With PBEsol, we obtain for tetragonal YTaAs (space group I4/mmm) ((001)-plane biaxial strain: +2.25%) a lowest zone-center optical phonon frequency (negative if imaginary) of 116.7 cm^-1. Calculations on CdMg4O5 (space group I-4m2) with HSE06 yield a calculated lowest direct bandgap of 3.346 eV. Calculations on rhombohedral GeC (space group R3m) with DSH yield a calculated lowest direct bandgap of 4.476 eV. Calculations on tetragonal Sr₃Lu₂Ag₂O₅Se₂ (space group I4/mmm) with PBEsol yield a ΔE_f of -2.38 eV atom⁻¹. Calculations on sphalerite-type CdSe with PBEsol yield an average volume per atom of 28.2 Å^3/atom. Measurements on CdSe (P63mc) find a volume of 28.05 Å³/atom (diffraction). Calculations on monoclinic Ag₂Ga₂SeSTe₂ (space group C2) ((001)-plane biaxial strain: +1%) with HSE06 yield an a-axis length of 12.94 Å, a cell parameter along the b axis of 6.362 Å, a c lattice constant of 5.971 Å, a density of 5.499 g/cm^3, an average distance from each atom to its closest neighbor of 2.489 Å and a shortest Se nearest-neighbour distance of 2.445 Å. With rSCAN, we obtain for tetragonal BaMg₂Ag₂ (space group I4/mmm) (remark: doubtful: it includes the strain energy of another functional's geometry) a ΔE_f of -0.21 eV atom⁻¹. Calculations on triclinic I₈Br₃Cl (space group P1) with rVV10 yield an avg. distance from Cl to its 2 NNs of 2.687 Å. Calculations on trigonal ScInAlN₃ (space group P3m1) (under uniaxial strain of -1.5% in the [11̄00] direction) with LDA yield an E(ε) − E(0) of 2.781 meV/atom and a uniaxial stress (+ tensile, − compressive) of -5.700 GPa. Calculations on InB3Sb2As2 (space group Amm2) with MACE-MPA-0 (machine-learned potential) yield a G_VRH of 22.68 GPa, a VRH-averaged elastic modulus E of 61.97 GPa, a Hill-averaged Poisson ratio of 0.366, a calculated Vickers hardness (empirical relation) of 3.425 GPa, a polycrystalline longitudinal sound velocity of 4.321 km s⁻¹ and a polycrystalline transverse sound velocity of 1.985 km s⁻¹. With HSE06, we obtain for rh-In₂O₃ ((112̄0)-plane biaxial strain: +0.75%) a calculated lowest direct bandgap of 2.665 eV. In the lab, unstrained In2O3 (cubic, Ia-3) shows a band gap of 2.8 eV (direct). Calculations on tetragonal Mg₂PbSiAs₄ (space group I4̄) with SevenNet-l3i5 (machine-learned potential) yield a G_VRH of 15.51 GPa, a VRH-averaged elastic modulus E of 42.19 GPa, an elastic constant C11 of 65.02 GPa, an elastic constant C12 of 44.29 GPa, an elastic constant C13 of 42.71 GPa and an elastic constant C33 of 63.62 GPa. With PBEsol, we obtain for trigonal InSnSb (space group P3m1) (under uniaxial strain of -1.5% in the [0001] direction) a lowest zone-center optical phonon frequency (negative if imaginary) of 86.74 cm^-1. Calculations on monoclinic In₄AlSb₃P₂ (space group Cm) ((001)-plane biaxial strain: +1%) with r²SCAN+D4 yield a calculated band gap of 0.46 eV. Calculations on trigonal SrCa₂S₃ (space group P3̄m1) with LDA yield a bulk modulus B of 64 GPa. With LDA, we obtain for monoclinic YScGe₂O₇ (space group C2) (remark: doubtful) an orientationally averaged effective hole mass (harmonic average) of 2.037 m_e.